DFT results

HfSiN₂O in Cm / PBEsol (remark: doubtful: it includes the strain energy of another functional's geometry) / formation energy -1.89 eV/atom
ZrSeS₂ in Pm, two-dimensional crystal, 1L / rev-vdW-DF2 / formation energy -1.25 eV/atom
ZrSi₂N₄ in P2₁/m / PBE (remark: doubtful: it includes the strain energy of another functional's geometry) / formation energy -1.09 eV/atom
YLu₃Hf₈Zr₄ in P-6m2 / MACE-MPA-0 (machine-learned potential) / formation energy 0.06 eV/atom
Ga3AsP2O12 in C2 / MACE-MPA-0 (machine-learned potential) / formation energy -2.08 eV/atom
LiAgFeNi₃O₈ in R3m / PBEsol / formation energy -1.01 eV/atom
Zr3SnS8 in P-3m1 / PET-MAD-S 1.6 (machine-learned potential) (remark: doubtful: it includes the strain energy of another functional's geometry) / formation energy -1.47 eV/atom
PdAu₂AgCu₂Sn₂ in Pm / WC / formation energy -0.11 eV/atom
CsICl₂ in R-3m / PBE+D3 (remark: doubtful: it includes the strain energy of another functional's geometry) / formation energy -1.34 eV/atom; vs experimental value: formation enthalpy = -511 kJ/mol (powder, reaction calorimetry with aqueous silver nitrate)
CoAg in P-6m2 / SevenNet-l3i5 (machine-learned potential) / formation energy 0.47 eV/atom
epsilon-GaTe in P-6m2 / PBE+D3(BJ) / formation energy -0.31 eV/atom; vs experimental value: GaTe (C2/m): formation enthalpy = -78 kJ/mol (298 K, calorimetry)
Ga₂AlNAs₂ in I-4m2 / PBE / formation energy -0.18 eV/atom
Mg₃CdPb₂O₈ in R-3m / LDA / formation energy -2.01 eV/atom
Si₃GeSn₂ in Imm2 / PBEsol / formation energy 0.12 eV/atom
hexagonal WO₃ in P6/mmm / PBEsol (remark: doubtful: it includes the strain energy of another functional's geometry) / formation energy -2.14 eV/atom; vs experimental value: WO3 (P21/c): formation enthalpy = -842.9 kJ/mol
Ga₈Se₇S in Cm, two-dimensional crystal, 1L / PBE+D3(BJ) / formation energy -0.53 eV/atom